Calculations on AlGaSb$_{2}$ in #115 with DD-r2SCANH with spin-orbit coupling yield a computed band gap of 0.85 eV.
Calculations on MoSc$_{3}$N$_{4}$ in #13 with r2SCAN yield a computed band gap of 0.48 eV.
Calculations on YTlS$_{2}$ in #166 with r2SCAN+rVV10 yield a computed band gap of 1.73 eV.
Experiment gives TiLi2TeO6 (Pnn2) a band gap of 3.67 eV. With HSE06, we obtain for TiLi$_{2}$TeO$_{6}$ in #13 a computed band gap of 4.14 eV.
With DD-r2SCANH with spin-orbit coupling, we obtain for Mg$_{5}$SeS$_{4}$ in #12 a computed band gap of 4.18 eV.
Calculations on Sn$_{4}$SiS$_{6}$ in #9 with HSE06 yield a computed band gap of 1.69 eV.
Experiment gives SnS (Pnma) a band gap of 1.1 eV (orthorhombic, approximate). With r2SCAN+rVV10, we obtain for alpha-tin monosulfide in #62 a computed band gap of 1.00 eV.
Calculations on Sr<sub>2</sub>CuCoN<sub>2</sub> in #47 with HSE06 yield a computed band gap of 0.61 eV.